AlTa2TiC2 in P3m1, sheared by +3.38% between the [11-20] and [0001] axes by PBEsol -> mean distance to the nearest neighbour 2.234 Å, shortest distance from Ta to its first shell of neighbours 2.122 Å, longest distance from Ta to its first shell of neighbours 2.242 Å
NbTaSi4 in P2, sheared by +3.38% between the [001] and [100] axes by PBEsol -> density of states within about 0.4 eV of the Fermi level 0.309 states/eV per atom, energy relative to the unstrained cell 7.409 meV/atom, shear stress 4.853 GPa
Mo2Se3Te in P3m1, +1% (0001) biaxial strain, out-of-plane dimension fixed by PBE0@PBE -> theoretical band gap 1.64 eV [experiment: Mo2Se3Te (alloy, P63/mmc): optical gap = 1.42 eV (1 layer, photoluminescence peak)]
Ni (nickel), -0.5% (111) biaxial strain by PBEsol -> lattice constant a 3.453 Å, density 9.468 g/cm³, mean distance to the nearest neighbour 2.435 Å, shortest distance from Ni to its first shell of neighbours 2.435 Å, longest distance from Ni to its first shell of neighbours 2.448 Å, strain normal to the (111) plane 0.297 % [experiment: unstrained Ni (Fm-3m): a = 3.52 Å, density = 8.8 g/cm³]
B2NP in R3m, -1% (0001) biaxial strain by GFN1-xTB (tight binding) -> energy relative to the unstrained cell 2.711 meV/atom, mean in-plane stress, positive in tension -4.943 GPa
Ga2AlScN4 in Pm, sheared by +5.4% between the [001] and [100] axes by GW (G0W0@PBE) -> theoretical smallest direct gap 3.877 eV
InTe (indium(II) telluride) in P6_3/mmc by PBE+D3(BJ) -> volume 35.4 Å³ per atom [experiment: InTe (Fm-3m): volume = 29.22 Å³/atom (diffraction)]
Zr5SiSn3 in P6_3/mcm, cell parameters taken from Zr5CuSn3 by r2SCAN -> density of states within about 0.4 eV of the Fermi level 0.549 states/eV per atom